Sr$_{4}$SnS$_{5}$ (strontium tin sulfide) in R-3m | OFR2 | hole conductivity effective mass (directional harmonic mean): 3.736 m_0
Hf$_{2}$SnPtS$_{8}$ (hafnium tin platinum sulfide) in P3m1 | r2SCAN+rVV10 | minimum optical phonon frequency ω$_{min}$ at the Γ point (imaginary modes negative): 17.09 1/cm
Hf-Ga-Al compound HfGaAl$_{2}$ in I4/mmm | optB88-vdW | computed E$_{gap}$: 0.0 eV
Li$_{6}$AsBi in P-6m2 | HSE06 | computed direct band gap: 1.638 eV
Pt-Co-Al compound PtCo$_{3}$Al$_{4}$ in P4/mmm | PBEsol | minimum optical phonon frequency ω$_{min}$ at the Γ point (imaginary modes negative): 68.72 1/cm
pyrite-type cadmium peroxide | r2SCAN | atomic volume: 13 A^3/atom
aluminum selenide in Cc | r2SCAN | atomic volume: 25 A^3/atom; vs experiment: volume 24.63 Å³/atom (diffraction)
ZrTiSe$_{3}$S$_{3}$ in Pm | r2SCAN+D3(BJ)-ATM | atomic volume: 21 A^3/atom